La$_{4}$NiPt$_{3}$Si$_{4}$ (C2), at 1.5 GPa by MACE-MPA-0 (machine-learned potential) -> mean atomic volume 21.7 Å³/atom
Rh$_{2}$Cu$_{3}$Al$_{3}$ (P$\bar{6}$2m) by PBEsol -> mean atomic volume 13.4 Å³/atom
AlNb2GaSb2 (P-4m2) by r²SCAN -> mean atomic volume 19.4 Å³/atom
Hg3ZnTe4 (I-42m) by PET-MAD-S 1.6 (machine-learned potential) -> mean atomic volume 33.6 Å³/atom
BaCu$_{3}$O$_{4}$ (Cmmm), +1% biaxial strain in the (010) plane by r²SCAN -> mean atomic volume 15.2 Å³/atom [experiment: unstrained BaCu3O4 (Cmmm): volume = 14.80 Å³/atom (diffraction)]
Ta$_{2}$Pb (I4/mmm), -2.4% biaxial strain in the (110) plane by PBEsol -> mean atomic volume 18.8 Å³/atom
ScInAl$_{2}$N$_{4}$ (C2/m), +1.6% biaxial strain in the (100) plane by PET-OMat-S (machine-learned potential) -> mean atomic volume 10.6 Å³/atom
Al<sub>2</sub>GaInN<sub>4</sub> (R-3m) by PBEsol -> mean atomic volume 9.6 Å³/atom
Hg$_{4}$S$_{2}$SeTe (C2/m) by LDA -> mean atomic volume 22.2 Å³/atom
Zn$_{3}$CdTe$_{4}$ (Amm2) by PBEsol -> mean atomic volume 31.0 Å³/atom
InAl$_{3}$Ga$_{2}$N$_{6}$ (Cm), +1.5% biaxial strain in the (001) plane by r²SCAN -> mean atomic volume 11.7 Å³/atom
MgNi$_{2}$Ga (P4/mmm) by r²SCAN -> mean atomic volume 12.6 Å³/atom
NaAlPH (P63mc), at 2.5 GPa by PBEsol -> mean atomic volume 16.2 Å³/atom
ZrS2Br2 (C2/m) by PET-OMat-S+D3(BJ) (machine-learned potential) -> mean atomic volume 25.6 Å³/atom
ScAl$_{4}$N$_{5}$ (I$\bar{4}$m2) by MS0 -> mean atomic volume 11.2 Å³/atom
CaRuPtSi$_{2}$ (I$\bar{4}$m2) by r²SCAN -> mean atomic volume 16.9 Å³/atom